First-principles data

compound  symmetry  case  theory  remark  result  measured
BaPbF4  P4/nmm  -  r2SCAN+D3(BJ)  doubtful  direction-averaged hole mass m_h (harmonic mean) 4.477 m0  -
Ti3PtSi4  Pm  (001) biaxial strain, ε = -0.8%  MACE-MPA-0 (machine-learned potential)  -  V/N 14.6 Å^3/atom  -
Sn5C4Ge  R3m  -  LDA  -  crystal density 6.743 g/cm³; mean distance to the closest neighbouring atom 2.227 Å; lattice parameter a 3.531 Å; unit-cell parameter c 48.86 Å; mean first-shell distance ⟨R⟩ for the Sn site 2.169 Å  -
beta-Y2Si2O7  -  (001) biaxial strain, ε = +1.5%  PBEsol  -  distance from Si to its farthest first-shell neighbor 1.648 Å; strain component in the direction normal to (001) -1.742 %  -
HfSi  Pnma  in the unit cell of TiSi  SCAN  -  calculated energy band gap 0.00 eV  -
Ge3Hf3N8  Pm  -  PET-OMat-S (machine-learned potential)  -  formation energy from the elements -0.77 eV per atom  -
ZrHfO4  I-4m2  -  PBE  -  conduction-band effective mass 0.66 m0  -
cubic perovskite RbMgF3  -  -  r2SCAN+D4  -  V/N 13.3 Å^3/atom  -
Sn2SbVO6  Pmm2  -  r2SCAN  doubtful: it includes the strain energy of another functional's geometry  formation energy from the elements -1.48 eV per atom  -
CrTiNbN3  P3m1  -  PBEsol  -  lattice parameter a 3.004 Å; unit-cell parameter c 7.234 Å; crystal density 6.897 g/cm³; mean distance to the closest neighbouring atom 2.088 Å  -
fcc Pt  -  -  GFN1-xTB (tight binding)  -  V/N 17.3 Å^3/atom  volume = 15.09 Å³/atom (diffraction)
PtPdAuIn  Pmm2  (001) biaxial strain, ε = +0.5%  PBE  -  V/N 17.3 Å^3/atom  -
MnNi2Al  Fm-3m  +3% uniaxial strain along [001]  SevenNet-0 (machine-learned potential)  -  strain energy 0.479 meV atom⁻¹; stress along the uniaxial loading direction (positive for tension) 0.387 GPa  -
WZrSe4  P-6m2  -  optB88-vdW  -  bulk modulus B 43 GPa  -
ordered Hf0.5Ti0.5O2  I4_1md  (001) biaxial strain, ε = +2.25%  SevenNet-0 (machine-learned potential)  -  V/N 12.1 Å^3/atom  -
TlNi3F7  Imma  -  PBE+U  -  maximum site-projected spin moment 1.850 μB  -
ScN  Fm-3m  9 GPa  revPBE  -  total density of states (TDOS) at E_F 0.016 states/eV per atom  -
NaLiClI  P4/mmm  -  revPBE  -  V/N 27.8 Å^3/atom  -
Zn2SnSe2Te  P3m1  1.5 GPa  WC  -  calculated smallest valence-to-conduction band gap at the same k-point 0.527 eV  -
wurtzite GaN  P63mc  -  WC  -  calculated energy band gap 1.88 eV  band gap = 3.34 eV
BaSn3O4  Cm  2 GPa  rev-vdW-DF2  -  V/N 17.7 Å^3/atom  -
LaTaO4  P-4m2  at 4.5 GPa  rSCAN  -  calculated smallest valence-to-conduction band gap at the same k-point 2.815 eV  -
CsVI3  P6_3/mmc  nonmagnetic calculation  PBEsol  -  V/N 35.2 Å^3/atom  CsVI3 (P63/mmc): volume = 38.72 Å³/atom (diffraction)
Hf2NbMoN4  P3m1  +0.8% biaxial strain in the (0001) plane  PBE  -  V/N 11.4 Å^3/atom  -